Calculated properties

* C10H8N2S in P-1, pressure: 1.5 GPa: r²SCAN+D3(BJ) minimum optical phonon frequency ω_min at the Γ point (imaginary modes negative) 69.34 cm⁻¹
* LiMnAs in P4/nmm, +1% (100) biaxial strain: GGA-PBEsol volume per atom 16.9 A^3/atom; vs experiment: unstrained LiMnAs (P4/nmm): volume = 18.72 Å³/atom (diffraction)
* BaBi2Al2O7 in R32, uniaxially strained by -2% along [0001]: HSE mean lateral strain ε_lat 0.341 %
* ordered Ga0.875Al0.125P0.25Sb0.75 in R3m: MS0 (remark: doubtful: it includes the strain energy of another functional's geometry) E_form -0.18 eV per atom